| Crystal | Symmetry | Case | Method | Remark | Top optical phonon [cm⁻¹] | experiment |
|---|---|---|---|---|---|---|
| BiPtSe | P2$_{1}$3, cubic | - | PET-OMAD-S (machine-learned potential) | without LO-TO splitting | 174 | - |
| L12 Cu$_{3}$Pd | - | +1.6% biaxial strain in (001), no Poisson relaxation | CHGNet 0.3.0 (machine-learned potential) | without LO-TO splitting | 184 | - |
| half-Heusler NiScSb | - | - | DFT-PBEsol | without LO-TO splitting | 247 | - |
| In (indium) | Cmce, orthorhombic | - | PET-MAD-S 1.6 (machine-learned potential) | without LO-TO splitting | 159 | - |
| PtRhIr$_{2}$ | P4mm, tetragonal | - | DFT-PBEsol | without LO-TO splitting | 222 | - |
| VHf$_{3}$N$_{4}$ | P4/mmm, tetragonal | - | DFT-PBEsol | without LO-TO splitting | 691 | - |
| AlBP$_{2}$ | P$\bar{4}$m2, tetragonal | - | DFT-PBE | without LO-TO splitting | 656 | - |
| fluorite-type CoSi2 | Fm-3m | -0.75% uniaxial strain along [001] | DFT-PBEsol | without LO-TO splitting | 349 | - |
| NaInO$_{2}$ (sodium indate) | R$\bar{3}$m, rhombohedral | - | DFT-PBEsol | without LO-TO splitting | 475 | - |
| TiCoBi | F-43m | - | DFT-PBEsol | without LO-TO splitting | 241 | - |
| AgMo$_{3}$ | Cmmm, orthorhombic | - | SevenNet-0 (machine-learned potential) | without LO-TO splitting | 150 | - |
| Al$_{2}$InP$_{2}$As | P3m1, trigonal | - | DFT-PBEsol | without LO-TO splitting | 417 | - |
| Be | P63/mmc | at 6 GPa | PET-OMAD-S (machine-learned potential) | without LO-TO splitting | 746 | - |
| B2 cobalt aluminide | Pm$\bar{3}$m, cubic | at 9 GPa | DFT-PBEsol | without LO-TO splitting | 368 | - |
| HfZr2N3 | I4/mmm | - | DFT-PBEsol | without LO-TO splitting | 516 | - |
| TiHfCP | P3m1 | - | PET-MAD-S 1.6 (machine-learned potential) | without LO-TO splitting | 585 | - |
| IrRu | P4/mmm, tetragonal | - | DFT-PBE | without LO-TO splitting | 168 | - |
| rock-salt RbBr | Fm-3m | at 3 GPa | PET-OMAD-S (machine-learned potential) | without LO-TO splitting | 119 | RbBr (Fm-3m): highest zone-centre phonon 88 cm⁻¹ (film, far-infrared transmission) |
| Nb$_{2}$WHfN$_{4}$ | P$\bar{6}$m2, hexagonal | - | PET-MAD-S 1.6 (machine-learned potential) | without LO-TO splitting | 667 | - |
| SrI2 | Fm-3m | - | PET-OMAD-S (machine-learned potential) | without LO-TO splitting | 86 | - |
| AlAg | I4$_{1}$/amd, tetragonal | - | DFT-PBEsol | without LO-TO splitting | 268 | - |
| AlBNP | P3m1, trigonal | uniaxial strain ∥ [1$\bar{1}$00]: -1% | DFT-PBEsol | without LO-TO splitting | 856 | - |
| TaSiC2 | P-4m2 | - | DFT-PBEsol | without LO-TO splitting | 714 | - |
| AuCaP | F$\bar{4}$3m, cubic | - | DFT (LDA) | without LO-TO splitting | 241 | - |
| rock-salt lead(II) sulfide | - | +2.4% (001) biaxial strain | DFT-PBEsol | without LO-TO splitting | 75 | unstrained PbS (Fm-3m): highest zone-centre phonon 65 cm⁻¹ (at 300 K) |
| rock-salt CaS | Fm-3m | at 4 GPa | DFT (LDA) | without LO-TO splitting | 270 | CaS (Fm-3m) at ambient pressure: highest zone-centre phonon 232 cm⁻¹ (infrared spectroscopy) |
| PtIrW$_{2}$ | Pmm2, orthorhombic | - | SevenNet-l3i5 (machine-learned potential) | without LO-TO splitting | 181 | - |
| NiRu$_{3}$ | P$\bar{6}$m2, hexagonal | - | DFT-PBEsol | without LO-TO splitting | 285 | - |
| Ta2AsP | P-6m2 | - | DFT-PBEsol | without LO-TO splitting | 380 | - |
| NaP$_{3}$ | R$\bar{3}$m, rhombohedral | - | DFT-PBEsol | without LO-TO splitting | 744 | - |
| Al$_{2}$RhCu | P4/mmm, tetragonal | - | MACE-MPA-0 (machine-learned potential) | without LO-TO splitting | 316 | - |
| L12 Ni3Sn | Pm-3m | - | PET-OMAD-S (machine-learned potential) | without LO-TO splitting | 258 | - |